AgSbTe (No. 15)
functional: PBEsol
Voigt–Reuss–Hill shear modulus: 20.80 GPa
aggregate Young's modulus Y (VRH): 52.62 GPa
polycrystalline Poisson's ratio ν (Hill average): 0.265
speed of sound (longitudinal, polycrystalline): 2.965 km/s
polycrystalline transverse sound velocity: 1.677 km/s
Debye temperature (elastic): 185.7 K

SrCu3O4 (No. 65)
functional: WC
remark: doubtful
volume: 13.3 Å³/atom

ordered In0.2Al0.8N (No. 119)
functional: r2SCAN+D3(BJ)
remark: without LO-TO splitting
top zone-centre optical mode: 836 cm^-1

half-Heusler ZrPdSn, (111)-plane biaxial strain: +2%
functional: r2SCAN
unit-cell parameter a: 6.417 angstrom
calculated density: 7.960 g/cm³
mean nearest-neighbor separation: 2.733 angstrom
minimum first-shell distance around Zr: 2.728 angstrom
longest Zr bond length in the first coordination shell: 2.795 angstrom
ε_⊥ (normal to the (111) plane): -1.446 %
expt.: unstrained ZrPdSn (AgAsMg type, F-43m): a = 6.321 Å (powder), density 8.32 g/cm³ (powder, X-ray density)

Mg2HfZrAu4 (No. 123)
functional: SCAN
remark: doubtful: it includes the strain energy of another functional's geometry
ΔH_f: -0.81 eV/atom

ScCuPb (F-43m), on the lattice of ScAuPb
functional: r2SCAN
lowest ω_opt(Γ) (< 0 if imaginary): 124.8 cm^-1

CaCdF4 (No. 123)
functional: PBEsol
polycrystalline transverse sound velocity: 2.740 km/s
Debye temperature (elastic): 387.1 K

alpha-Ga2O3 (R-3c)
functional: r2SCAN
Voigt–Reuss–Hill shear modulus: 101.7 GPa
aggregate Young's modulus Y (VRH): 266.5 GPa
elastic constant C11: 403.3 GPa
elastic constant C12: 190.3 GPa
elastic constant C13: 135.5 GPa
elastic constant C33: 379.2 GPa
expt.: Ga2O3 (C2/m): shear modulus 79.9 GPa (single crystal, resonant ultrasound spectroscopy); Ga2O3 (R-3c): Young's modulus 283.4 GPa (film, (0001) face, nanoindentation)